Calculated properties

A neutral zinc vacancy defect in wurtzite zinc monosulfide (zinc-rich, 36 atoms/cell) was studied in PBEsol, where its formation energy equals 4.1 eV.

Cu2AgTaSe4 (P-42m) was studied in PBE, where its electron effective mass equals 0.97 electron masses.

Within PBE, hafnium substituting for titanium in monoclinic NbTiGe4 (C2) (site fraction 1/5) is found to have a lattice constant a of 3.728 Å, a lattice constant b of 14.45 Å, a lattice constant c of 3.758 Å, a mean distance from the doped site to its 10 nearest neighbours of 2.846 Å and a change in volume per atom of 1.102 %.

Within PBEsol, monoclinic Ni5PdIrCoSi8 (Pm) is found to have a formation energy of -0.6 eV per atom.

A neutral oxygen vacancy defect in cubic magnesium monoxide (MgO) (Fm-3m) (magnesium-rich, 32 atoms/cell) was studied in PBE, where its formation energy equals 1.2 eV.

Within PBE, tetragonal Ni2YGe2(100) surface (I4/mmm) (thickness t = 8.1 Å) is found to have a density of states within about 0.2 eV of the Fermi level of 0.712 states/eV per atom.

Within r2SCAN, tetragonal ZrP2S6 (P42/m) is found to have a mean electronic relative permittivity of 5.653 and a long-wavelength refractive index (mean over directions) of 2.378.

A neutral titanium-on-zirconium antisite defect in rhombohedral TiZrC2 (R-3m) (28-atom simulation cell, with respect to the elemental phases) was studied in revPBE (remark: doubtful: it includes the strain energy of another functional's geometry), where its formation energy equals -0.1 eV.

BaSrBi3Sb3 (P-4m2) was studied in PBE, where its formation energy equals -0.5 eV per atom.

Within PBE, the (010) surface plane of orthorhombic scandium monogermanide (ScGe) (Cmcm) (thickness t = 5.1 Å) is found to have a mean distance to the nearest neighbour of 2.769 Å, a distance between the film's outermost nuclei of 2.496 Å and a shortest distance between two atoms of 2.769 Å.

Within rVV10, monoclinic Sn2GeZnO4 (Pm) is found to have a hole mass (harmonic mean over directions) of 0.704 m_e.

rutile hafnium(IV) oxide(001) surface (thickness t = 8.0 Å) was studied in HSE03, where its calculated smallest direct gap equals 4.342 eV. In experiments on bulk HfO2 (monoclinic, P21/c), the smallest direct gap is 5.61 eV (powder, 300 K, diffuse reflectance).

Within LDA, a (100) film of SrSi (about 9 Å thick, with Zr for the outermost Sr) is found to have a mean distance to the nearest neighbour of 2.684 Å, a height between the outermost atoms of 6.895 Å and a distance from a replaced site to the nearest atom of the rest of the film of 2.688 Å.

trigonal MoGeC2(11-20) surface (P3m1) (thickness t = 8.0 Å) was studied in PBEsol, where its surface energy equals 2.0 J/m².

Within r2SCAN, a 2D form of monoclinic WTaS2Se2 (Cm) (N = 2 layers) is found to have a density of states within about 0.2 eV of the Fermi level of 0.480 states/eV per atom.

Within PBE, the (11-20) surface plane of hexagonal zinc tin nitride (ZnSnN2) (P-6m2) (thickness t = 5.5 Å) is found to have a work function of 4.7 eV. In experiments on ZnSnN2 (Pna21), the work function is 4.04 eV (film, (001) face, UPS).